Calculated properties

formula; symmetry; system; theory; remark; result; expt.
Cd2Hg2SeTe3; P3m1; -; vdW-DF3-opt1; -; enthalpy of formation -0.26 eV/atom; -
AlN; Fm-3m; at 20 GPa; r²SCANh; -; calculated minimum direct band gap 8.402 eV; AlN (F-43m): smallest direct gap 5.93 eV (film, spectroscopic ellipsometry)
orthorhombic ordered YPd2Sn0.5Si1.5; Amm2, no. 38; on the lattice of Y2Mn4SnSi3; r2SCAN meta-GGA; -; lowest q = 0 optical phonon frequency ν_opt (minus sign if imaginary) 73.96 cm^-1; -
Cd2SiGeP4; I-4; -; RPA@r²SCAN; -; ΔE_mix vs. I-42d CdGeP2 and I-42d CdSiP2 -1.084 meV atom⁻¹; -
monoclinic In2Ti2O7; C2/m, no. 12; -; DFT (PBEsol); -; "mean high-frequency relative permittivity 4.577; orientationally averaged refractive index in the long-wavelength limit 2.139"; -
trigonal ordered ZnS0.25Se0.25Te0.5; P3m1, no. 156; -; DFT-LDA; doubtful: it includes the strain energy of another functional's geometry; enthalpy of formation -0.52 eV/atom; -
YAu2Ge2; I4/mmm; -; HSE06 hybrid DFT; -; DOS within ~0.2 eV of EF 0.178 states/eV per atom; -
YCuOSe; P4/nmm; at 5 GPa; HSE06 hybrid DFT; -; lowest q = 0 optical phonon frequency ν_opt (minus sign if imaginary) 71.80 cm^-1; -
monoclinic Sc4GeO8; C2/m, no. 12; -; r²SCAN+rVV10; -; enthalpy of formation -3.34 eV/atom; -
cubic Na3TeF; Pm-3m, no. 221; at 4 GPa; DFT (PBEsol); -; static εr 8.3; -
tetragonal LiRbS; P4_2/mmc, no. 131; -; PET-OMAD-S (machine-learned potential); -; enthalpy of formation -0.84 eV/atom; -
orthorhombic Ba2AlNi3Ge4; C222, no. 21; -; PET-OMat-S (machine-learned potential); -; highest Gamma-point phonon wavenumber of the calculated cell 298.9 cm^-1; -
K2CaZrS4; P2/m; -; BEEF-vdW; without LO-TO splitting; maximum zone-center phonon frequency (no LO-TO splitting) 298 cm^-1; -
orthorhombic TiWSi4; F222, no. 22; -; rev-vdW-DF2; -; calculated bandgap 0.00 eV; -
tetragonal ordered CsK0.5Rb0.5Se; P-4m2, no. 115; -; r2SCAN meta-GGA; -; volume 45.9 A^3/atom; -
orthorhombic ZrPt5; Cmmm, no. 65; -; HSEsol; -; volume 15.5 A^3/atom; -